First-principles data

At the DFT-PBEsol level, orthorhombic tungsten tetraboride in Immm, No. 71 shows a bulk modulus B of 302 GPa. In experiments on WB4 (hexagonal hP10, P63/mmc), the bulk modulus is 262.5 GPa (single crystal, 295 K, single-crystal X-ray diffraction under pressure to 54 GPa). At the revPBE+D3(BJ) level, anticotunnite cesium selenide shows a calculated lowest direct band-gap energy E_dir of 2.031 eV. According to DFT-PBE, monoclinic CsLiH4SO5 in Cm, No. 8 (-3% biaxial strain in the (001) plane) has a cell parameter a of 11.78 Å, a b-axis lattice constant of 5.576 Å, a c-axis lattice parameter of 4.908 Å, a volumetric mass density of 2.752 g/cm^3, a mean nearest-neighbour distance of 1.429 Å and a shortest center-to-vertex distance in the Li coordination polyhedron of 1.940 Å. In experiments on CsLiH4SO5 (Cm), a = 11.927, b = 5.67, c = 4.828 Å (diffraction structure determination, on the paper's own axes). At the DFT-PBE level, hexagonal MoPb2 in P6222, No. 180 shows an elastic stiffness c44 of 39.74 GPa, a Poisson's ratio (Voigt–Reuss–Hill average) of 0.314, a polycrystalline longitudinal elastic wave velocity vl of 3.332 km s⁻¹, a speed of sound (shear waves, polycrystal) of 1.735 km s⁻¹ and a Debye characteristic temperature from elastic data of 204.1 K. At the optB88-vdW level, LaPt5 in P6/mmm (+0.8% uniaxial strain along [1-100]) shows an E_strain of 0.701 meV per atom and an axial stress under uniaxial loading (tensile positive) of 1.401 GPa. According to DFT (LDA), Hf2Ti2NbN5 in Imm2 has a density of states N(E) averaged over approximately EF ± 0.2 eV of 0.422 states/eV per atom. At the SevenNet-0 (machine-learned potential) level, HfZr3CN3 in P3m1 (+1.5% shear strain between [1-100] and [0001]) shows an E_strain of 0.788 meV per atom and a shearing stress (τ) of 1.355 GPa. At the PET-OMat-S (machine-learned potential) level, orthorhombic MgAl2 in Cmmm, No. 65 shows a cell volume per atom of 18.3 A^3/atom. According to SevenNet-0 (machine-learned potential), monoclinic In2Ga2SiO8 in C2/m, No. 12 has a bulk modulus B of 153 GPa. According to DFT-PBEsol, orthorhombic Pt2PbSi in Pmc21, No. 26 has a ΔHf of -0.33 eV/atom. At the DFT-PBE level, SiGe5N8 in Pm shows an effective mass of electrons of 0.27 m_0. At the PET-MAD-S 1.6 (machine-learned potential) level, orthorhombic PbPd2O3 in Cmmm, No. 65 (at 12 GPa) shows a cell volume per atom of 13.0 A^3/atom. According to PET-OMat-S (machine-learned potential), trigonal ZnHgSeTe in P3m1, No. 156 has a cell volume per atom of 30.1 A^3/atom. According to DFT-PBEsol, cubic MgTi2O4 in Fd-3m, No. 227 (at 2.5 GPa) has a cell volume per atom of 10.6 A^3/atom. At the PET-MAD-S 1.6 (machine-learned potential) level, tetragonal gallium bismuthide in P4/mmm, No. 123 (on the lattice of GaSb) (remark: doubtful: it relaxed to a cell whose proportions differ from the given one's by over 8%) shows an elastic stiffness c11 of 104.2 GPa, an elastic stiffness c12 of 55.74 GPa, an elastic stiffness c13 of 51.19 GPa, an elastic stiffness c33 of 58.45 GPa and an elastic stiffness c44 of 20.73 GPa. At the DFT-PBEsol level, rhombohedral CdBe4S3Se2 in R3m, No. 160 shows a ΔHf of -0.83 eV/atom. According to SCAN, LuBiAl2O6 in R3 has an effective mass of electrons of 0.45 m_0. According to GFN1-xTB (tight binding), hexagonal indium nitride in P-6m2, No. 187 (remark: doubtful: the cell is unstable against strain in DFT) has a Voigt–Reuss–Hill shear modulus of 25.28 GPa, an aggregate Young's modulus Y (VRH) of 70.39 GPa and a Poisson's ratio (Voigt–Reuss–Hill average) of 0.392. According to DFT (LDA), alpha-zirconium monosilicide in Pnma, No. 62 (remark: doubtful: it includes the strain energy of another functional's geometry) has a ΔHf of -1.02 eV/atom. As measured, it has a formation enthalpy of -37 kcal/mol (FeB type, 298 K). According to MACE-MPA-0 (machine-learned potential), trigonal V5Mn5Si6 in P31m, No. 157 (remark: not the ground state) has a bulk modulus B of 157 GPa. At the optB88-vdW level, tetragonal AuTlSe2 in I-4m2, No. 119 (-1% biaxial strain in the (001) plane) shows a cell volume per atom of 26.6 A^3/atom. According to DFT (r2SCAN), Y3Hf3CoHg2 in Amm2 has a density of states N(E) averaged over approximately EF ± 0.2 eV of 1.155 states/eV per atom. At the DFT-PBEsol level, cubic lanthanum chromite in Pm-3m, No. 221 (remark: not the ground state) shows a maximum atom-resolved spin moment of 2.247 Bohr magnetons. In the lab, LaCrO3 (Pnma) shows an ordered moment of 2.45 μB (for Cr, 4.2 K). According to PET-OMat-S (machine-learned potential), trigonal AlCoTeSe in P3m1, No. 156 (remark: without LO-TO splitting) has a highest phonon wavenumber at q = 0 (without LO–TO splitting) of 264 cm⁻¹.